Computed values

Ca$_{2}$Hg$_{2}$SiGe [P$\bar{6}$m2] by HSE12+SOC -> lowest zone-centre optic mode frequency (negative when imaginary) -55.36 cm-1
YCuZn$_{4}$ [R3m] by PBEsol -> lowest zone-centre optic mode frequency (negative when imaginary) 74.30 cm-1
Ga3Al2P3Sb2 [Imm2], -3% biaxial strain in the (001) plane by PET-OMat-S (machine-learned potential) -> lowest zone-centre optic mode frequency (negative when imaginary) 44.48 cm-1
TiVSi [P4/nmm], -1% strain applied along the [100] axis by r2SCAN -> lowest zone-centre optic mode frequency (negative when imaginary) 166.9 cm-1
SrZn2F6 [C2/m] by r2SCAN -> lowest zone-centre optic mode frequency (negative when imaginary) 76.17 cm-1, mean high-frequency relative permittivity 2.150, orientationally averaged refractive index in the long-wavelength limit 1.466
Hf$_{3}$Sn [Pm$\bar{3}$n], using the Nb$_{3}$Sn cell parameters by HSE06 -> lowest zone-centre optic mode frequency (negative when imaginary) 98.29 cm-1
SnPb$_{2}$SiO$_{8}$ [C2/m] by LDA -> lowest zone-centre optic mode frequency (negative when imaginary) 67.37 cm-1
NbWAl [Fmm2] by PBEsol -> lowest zone-centre optic mode frequency (negative when imaginary) 92.31 cm-1, electron-phonon coupling constant λ 0.366, electron mean free path at 300 K 5.553 nm
KLiZnSe2 [I-4m2] by PET-OMAD-S (machine-learned potential) -> lowest zone-centre optic mode frequency (negative when imaginary) 77.39 cm-1, directionally averaged lattice thermal conductivity κ$_{L}$ at 300 K 2.223 W/m-K, κ$_{L}$ perpendicular to c at 300 K 2.890 W/m-K, κ$_{L}$,c(300 K) 0.887 W/m-K, orientation-averaged phonon thermal conductivity at 300 K for isotopically pure material 2.281 W/m-K
WZ AlAs, -2.4% strain applied along the [0001] axis by PBEsol -> lowest zone-centre optic mode frequency (negative when imaginary) 62.62 cm-1, directionally averaged lattice thermal conductivity κ$_{L}$ at 300 K 55.46 W/m-K, κ$_{L}$ perpendicular to c at 300 K 56.39 W/m-K, κ$_{L}$,c(300 K) 53.60 W/m-K, orientation-averaged phonon thermal conductivity at 300 K for isotopically pure material 55.46 W/m-K [observed: unstrained AlAs (F-43m): thermal conductivity = 0.91 W/(cm K); unstrained AlAs (sphalerite, F-43m): thermal conductivity = 84 W/(m K) (300 K)]
FrRbK$_{2}$OBr$_{2}$ [I4mm] by PET-MAD-S 1.6 (machine-learned potential) -> lowest zone-centre optic mode frequency (negative when imaginary) 35.65 cm-1
Hf$_{4}$CoP [I422] by PET-OMat-S (machine-learned potential) -> lowest zone-centre optic mode frequency (negative when imaginary) -26.43 cm-1
NiAu$_{3}$Al$_{8}$ [Pm$\bar{3}$m] by r2SCAN -> lowest zone-centre optic mode frequency (negative when imaginary) 97.47 cm-1
L10 AuCu by HSE06 -> lowest zone-centre optic mode frequency (negative when imaginary) 128.5 cm-1
HgPbS$_{2}$ [P$\bar{4}$m2] by PET-OMAD-S (machine-learned potential) -> lowest zone-centre optic mode frequency (negative when imaginary) 12.45 cm-1
Ir$_{2}$PdGa [P4/mmm], using the Ir$_{2}$NiGa cell parameters by r2SCAN -> lowest zone-centre optic mode frequency (negative when imaginary) 45.85 cm-1
beta-Si3N4 [P63/m], +3.38% shear strain between [0001] and [1-100] by r2SCAN -> lowest zone-centre optic mode frequency (negative when imaginary) 185.2 cm-1, mean high-frequency relative permittivity 4.010, orientationally averaged refractive index in the long-wavelength limit 2.002 [observed: Si3N4 (β, P63/m): refractive index = 2.05 (at 589 nm, least principal value, depends strongly on additives or impurities); unstrained Si3N4 (P63/m): electronic permittivity = 4]
Mg$_{5}$O$_{2}$Te$_{3}$ [I$\bar{4}$m2] by PBEsol -> lowest zone-centre optic mode frequency (negative when imaginary) 13.58 cm-1, mean high-frequency relative permittivity 5.656, orientationally averaged refractive index in the long-wavelength limit 2.378
LiAg$_{2}$Si [Fm$\bar{3}$m] by r2SCAN -> lowest zone-centre optic mode frequency (negative when imaginary) 96.32 cm-1
LuGaF6 [R-3] by HSE06 -> lowest zone-centre optic mode frequency (negative when imaginary) 39.83 cm-1
Mg$_{2}$LaNbO$_{6}$ [R3] by PBEsol -> lowest zone-centre optic mode frequency (negative when imaginary) 112.7 cm-1
fluorite-type SrCl2 [Fm-3m] by PBEsol -> lowest zone-centre optic mode frequency (negative when imaginary) 141.3 cm-1, directionally averaged lattice thermal conductivity κ$_{L}$ at 300 K 2.770 W/m-K, orientation-averaged phonon thermal conductivity at 300 K for isotopically pure material 2.791 W/m-K [observed: thermal conductivity = 2.11 W/(m K) (ceramic, 300 K, hot-pressed, impure, corrected for 3 vol% TiO2 opacifier)]
Ti$_{4}$MoWAl$_{6}$ [C2/m] by PET-OMat-S (machine-learned potential) -> lowest zone-centre optic mode frequency (negative when imaginary) 113.7 cm-1
In7AlP8 [R3m] by PET-MAD-S 1.6+D3(BJ) (machine-learned potential) -> lowest zone-centre optic mode frequency (negative when imaginary) 27.57 cm-1, directionally averaged lattice thermal conductivity κ$_{L}$ at 300 K 33.43 W/m-K, κ$_{L}$ perpendicular to c at 300 K 37.23 W/m-K, κ$_{L}$,c(300 K) 25.84 W/m-K, orientation-averaged phonon thermal conductivity at 300 K for isotopically pure material 33.61 W/m-K